Calculated properties

| Formula | Symmetry | Case | experiment | Functional | Remark | Result |
|---|---|---|---|---|---|---|
| Ba2SnTiO6 | Amm2 | - | - | GGA-PBE | - | calculated smallest valence-to-conduction band gap at the same k-point 2.535 eV |
| trigonal Ni3PtGeSi | P3m1 | - | - | vdW-DF2 | doubtful: it includes the strain energy of another functional's geometry | formation energy 0.0 eV/atom |
| hexagonal TaN | P63/mmc | -4.5% equibiaxial strain in (0001) | unstrained TaN (P63/mmc): a = 3.048, c = 4.918 Å (diffraction); unstrained TaN (phase not stated): density = 13800 kg/m³ | r²SCAN | - | lattice constant a 2.776 Å; lattice parameter c 6.000 Å; density ρ 16.17 g/cm3; average nearest-neighbor distance ⟨dNN⟩ 2.195 Å; shortest center-to-vertex distance in the N coordination polyhedron 2.195 Å; d_max from N to its first coordination shell 2.195 Å |
| rock-salt YN | - | - | band gap = 1.5 eV | HSE | - | calculated energy gap 1.1 eV |
| rhombohedral V2Nb3CN4 | R-3m | - | - | PET-OMat-S (machine-learned potential) | - | atomic volume 10 Å^3/atom |
| ZnTe | F-43m | +3.6% biaxial strain in the (001) plane, other dimensions held | unstrained ZnTe (F-43m): electron mass = 0.124 m_e (conduction band edge) | GGA-PBE | - | CBM effective mass 0.06 mₑ |
| alpha-MgCl2 | R-3m | - | - | PBE+D3(BJ) | - | CBM effective mass 0.38 mₑ |
| MoTiS2Se2 | - | atomically thin sheet | - | GGA-PBE | doubtful | density of states at the Fermi level 0.521 states/eV per atom |